Calculations on MgZnC4N4S4 (space group I-4) with r²SCAN (remark: doubtful) yield a hole effective mass (harmonic mean over directions) of 5.469 mₑ. Calculations on cubic NbBaO3 with PBEsol yield an average DOS within approximately ±0.4 eV of the Fermi level of 0.248 states/eV per atom. Calculations on orthorhombic AgCNS (space group Pnnm) (biaxially strained by +1.5% in the (001) plane) with MACE-MPA-0 (machine-learned potential) yield a cell volume per atom of 22 Å³/atom. As measured, unstrained AgCNS (Pnnm) has a volume of 20.16 Å³/atom (diffraction). With PBEsol, we obtain for tetragonal SnCuPd2 (space group P4/mmm) a phonon-limited basal-plane resistivity at 300 K of 12.55 μΩ·cm, a c-axis electron-phonon resistivity at 300 K of 6.961 μΩ·cm, an electron-phonon coupling parameter of 0.314 and an electronic MFP λe (T = 300 K) of 11.45 nm. Calculations on In4AlGaP4Sb2 (space group P1) with HSE06 yield a calculated lowest direct bandgap of 0.880 eV. Calculations on tetragonal LiBrF4 (space group I-4) with HSE06 yield a calculated lowest direct bandgap of 5.345 eV. With r²SCAN, we obtain for orthorhombic Co2MnGd2 (space group Immm) (remark: not the ground state; without LO-TO splitting) a highest-frequency Γ mode without LO–TO splitting of 200 cm^-1. Calculations on langasite-type Ca3Al3Si2NbO14 with r2SCAN+D3(BJ) (remark: doubtful) yield a hole effective mass (harmonic mean over directions) of 3.023 mₑ. With SevenNet-0 (machine-learned potential), we obtain for monoclinic LaBa3O4 (space group C2/m) (biaxially strained by -4.5% in the (001) plane) a cell volume per atom of 20 Å³/atom. With HSE06, we obtain for orthorhombic ordered AgGe0.5Si0.5Se2 (space group Fmm2) a calculated energy band gap of 1.4 eV. With PBEsol, we obtain for cubic InTaF6 (space group Fm-3m) a formation energy of -2.9 eV atom⁻¹. With PBEsol, we obtain for monoclinic Al2ZnSe3S (space group Cm) an aggregate shear-wave velocity VS of 2.621 km/s and an elastic Debye temperature θD of 307.1 K. With r²SCAN, we obtain for KRbMg3GeP4 (space group P2) a conduction-band effective mass of 0.44 mₑ. Calculations on rhombohedral Sn2In2AuSb (space group R-3m) with LDA (remark: doubtful) yield an average DOS within approximately ±0.2 eV of the Fermi level of 0.409 states/eV per atom. Calculations on rhombohedral ordered CdS0.25Se0.5Te0.25 (space group R3m) with PET-OMat-S (machine-learned potential) (remark: without LO-TO splitting) yield a highest-frequency Γ mode without LO–TO splitting of 253 cm^-1. With LDA, we obtain for PbGe2Si3N8 (space group R-3m) a min. optical phonon freq. at Γ (imag. as negative) of 135.0 cm^-1. With r²SCAN, we obtain for tetragonal Cu5Rh (space group P4/mmm) a phonon-limited basal-plane resistivity at 300 K of 6.037 μΩ·cm, a c-axis electron-phonon resistivity at 300 K of 10.94 μΩ·cm, an electron-phonon coupling parameter of 0.240 and an electronic MFP λe (T = 300 K) of 14.37 nm. Calculations on trigonal BiPtBaO6 (space group P312) with HSE06 yield a formation energy of -1.1 eV atom⁻¹. Calculations on cubic RhPdCa2 (space group Fm-3m) with LDA (remark: doubtful) yield an average Fermi velocity of 7.305 10⁵ m/s. Calculations on trigonal Si5C (space group P3m1) (same cell size and shape as Ge5C) with vdW-DF yield an average DOS within approximately ±0.2 eV of the Fermi level of 0.070 states/eV per atom. With HSE06, we obtain for orthorhombic Na2GeBr2Cl2 (space group Cmmm) (uniaxially strained by +3% along [010]) a calculated energy band gap of 3.7 eV. With HSE06, we obtain for TaVSn2 (space group I4mm) (remark: without LO-TO splitting) a highest-frequency Γ mode without LO–TO splitting of 221 cm^-1. With PBEsol, we obtain for tetragonal InK4IBr4 (space group I4/m) a direction-averaged optical dielectric constant of 3.459, an isotropically averaged refractive index n(λ → ∞) of 1.860 and an optical anisotropy Δn (ne − no) of 0.247. With r²SCAN, we obtain for monoclinic Ag2CuC3N3S3 (space group Cm) a cell length a of 7.083 angstrom, a unit cell dimension b of 12.27 angstrom, a length of lattice vector c of 6.064 angstrom, a density of 3.058 g/cm^3, an average nearest-neighbor distance of 1.519 angstrom and a conventional-cell β of 110.8 degrees. With HISS, we obtain for hexagonal ordered Na0.5Li0.5S (space group P-6m2) a calculated energy band gap of 2.2 eV. With PET-MAD-S 1.6 (machine-learned potential), we obtain for orthorhombic Ga6P3As2Sb (space group Pmm2) a min. optical phonon freq. at Γ (imag. as negative) of 51.78 cm^-1, a κl,avg (300 K) of 23.01 W/mK and an orientation-averaged phonon thermal conductivity at 300 K for isotopically pure material of 23.60 W/mK. With PET-OMat-S (machine-learned potential), we obtain for orthorhombic Al3Co6Cr2V (space group Immm) an aggregate shear-wave velocity VS of 3.789 km/s and an elastic Debye temperature θD of 553.8 K. Calculations on orthorhombic ScLuSe2BrCl (space group Pmm2) (same cell size and shape as LuScS2BrCl) with r2SCAN+D3(BJ) yield a min. optical phonon freq. at Γ (imag. as negative) of 53.94 cm^-1. Calculations on orthorhombic Al5P3Se3 (space group Pmm2) with r²SCAN yield a conduction-band effective mass of 0.38 mₑ. With PET-OMat-S+D3(BJ) (machine-learned potential), we obtain for orthorhombic AgNa2Cl3 (space group Immm) ((001) biaxial strain, ε∥ = +2%, ε⊥ = 0) a min. optical phonon freq. at Γ (imag. as negative) of 51.60 cm^-1. Calculations on tetragonal Al2CO (space group I-42d) with PET-OMat-S (machine-learned potential) yield a min. optical phonon freq. at Γ (imag. as negative) of 260.7 cm^-1, a κl,avg (300 K) of 30.45 W/mK, a κph(300 K) perpendicular to the c axis of 28.80 W/mK, a lattice thermal conductivity κL along c at 300 K of 33.75 W/mK and an orientation-averaged phonon thermal conductivity at 300 K for isotopically pure material of 30.50 W/mK. With r²SCAN, we obtain for FeRu2Co3Ga6 (space group C2/m) (remark: doubtful: two programs disagree under PBEsol) an average DOS within approximately ±0.4 eV of the Fermi level of 0.647 states/eV per atom.